Computed values

## tetragonal RhPd in No. 123
DFT (PBEsol) results
density: 12.32 g/cm³
mean distance to the nearest neighbour: 2.708 Å
lattice constant a: 2.722 Å
lattice constant c: 3.810 Å
mean distance from the Rh site to its 12 nearest neighbours: 2.712 Å

## hexagonal cadmium telluride
DFT (PBE) results
elastic constant C33: 62.19 GPa
elastic constant C44: 10.90 GPa
Poisson's ratio (Hill average): 0.335
longitudinal speed of sound in a polycrystal: 3.080 km/s
transverse speed of sound in a polycrystal: 1.534 km/s
elastic Debye temperature: 154.8 K
measured: CdTe (F-43m): Poisson's ratio = 0.4, longitudinal speed of sound = 3.08 km/s; CdTe (cubic, F-43m): Debye temperature = 162 K (300 K); CdTe (zincblende, F-43m): transverse speed of sound = 1.7 km/s (300 K)

## cubic In3GaN4 in No. 215
DFT (PBEsol) results
shear modulus (Hill average): 61.46 GPa
Young's modulus (Hill average): 161.6 GPa
elastic constant C11: 191.2 GPa
elastic constant C12: 122.2 GPa
elastic constant C44: 90.43 GPa
Poisson's ratio (Hill average): 0.315

## cubic Li2O (lithium oxide) in No. 225, (111) biaxial strain, ε = +0.8%
DFT (PBEsol) results
static dielectric constant: 7
measured: Li2O (Fm-3m): static permittivity = 8.06 (by infrared reflectivity, on a single crystal)

## hexagonal Ti3Fe3Sn2 in No. 187, in the Mn3Fe3Sn2 lattice
DFT (PBEsol) results
mean distance to the nearest neighbour: 2.564 Å
mean distance from the Ti site to its 12 nearest neighbours: 2.645 Å

## orthorhombic Mg2ScTa in No. 25
PET-OMat-S (machine-learned potential) results
volume: 21 Å³/atom

## La3Pt2 in R-3
DFT (PBEsol) results
formation energy: -0.9 eV/atom

## rhombohedral ScIn2AlO6 in No. 146
DFT (r2SCAN) results
electron effective mass: 0.33 m_e

## ThSi in P63/mmc, -1.5% uniaxial strain along [0001]
DFT (PBEsol) results
theoretical band gap: 0.0 eV

## trigonal Hg2Mg4Se3Te3 in No. 156
r2SCAN+D3(BJ) results
bulk modulus: 45 GPa

## In3ScO6 in R3
PW91 results
theoretical band gap: 2.2 eV

## cubic KP2 in No. 227
TPSS results
remark: doubtful
density of states within about 0.2 eV of the Fermi level: 0.802 states/eV per atom

## rhombohedral TaRu11 in No. 155
GFN1-xTB (tight binding) results
volume: 14 Å³/atom

## orthorhombic TiPdNi2Si8 in No. 65
DFT (r2SCAN) results
density of states within about 0.4 eV of the Fermi level: 0.400 states/eV per atom

## monoclinic indium germanate, ε_[001] = -1%, uniaxial
DFT (PBEsol) results
longest distance from Ge to its first shell of neighbours: 1.765 Å
mean transverse strain: 0.361 %

## monoclinic TiMo2SnSe8 in No. 12
DFT (PBEsol) results
mean distance from the Se site to its 3 nearest neighbours: 2.587 Å

## tetragonal NaAgS in No. 139
DFT (PBE) results
bulk modulus: 22 GPa

## corundum-type vanadium sesquioxide
CHGNet 0.3.0 (machine-learned potential) results
volume: 11 Å³/atom
measured: volume = 9.88 Å³/atom (diffraction)

## hP12-WB2 in P63/mmc, -1.6% biaxial strain in the (10-10) plane
DFT (PBEsol) results
theoretical band gap: 0.0 eV
measured: unstrained WB2 (P63/mmc): band gap = 0 eV (metallic, no gap)

## hexagonal BP (boron phosphide) in No. 194
rev-vdW-DF2 results
remark: doubtful
shear modulus (Hill average): 48.32 GPa
Young's modulus (Hill average): 118.6 GPa
elastic constant C11: 405.0 GPa
elastic constant C12: 113.2 GPa
elastic constant C13: -0.69 GPa
elastic constant C33: 29.88 GPa
measured: BP (F-43m): shear modulus = 136 GPa, Young's modulus = 324 GPa

## orthorhombic Si2CGe in No. 31
DFT (PBEsol) results
density of states within about 0.2 eV of the Fermi level: 0.133 states/eV per atom

## MnP-type nickel germanide, ε_[100] = +0.8%, uniaxial
DFT (PBEsol) results
volume: 13 Å³/atom
measured: unstrained NiGe (Pnma): volume = 13.40 Å³/atom (diffraction)

## ZrVN2 in R-3m
DFT (PBEsol) results
formation energy: -1.5 eV/atom

## rhombohedral perovskite mercury titanate in No. 167, ε_[1-100] = +1%, uniaxial
DFT (PBEsol) results
volume: 11 Å³/atom